Simulation summary

Formula; Symmetry; Functional; Result; observed
SnH7N3O3; P21/c; HSE06+D3; theoretical energy gap 5.3 eV; -
cubic LaFeO3; Pm-3m; r2SCAN; E_form -2.7 eV atom⁻¹; LaFeO3 (Pnma): formation enthalpy = -1374 kJ/mol (298 K)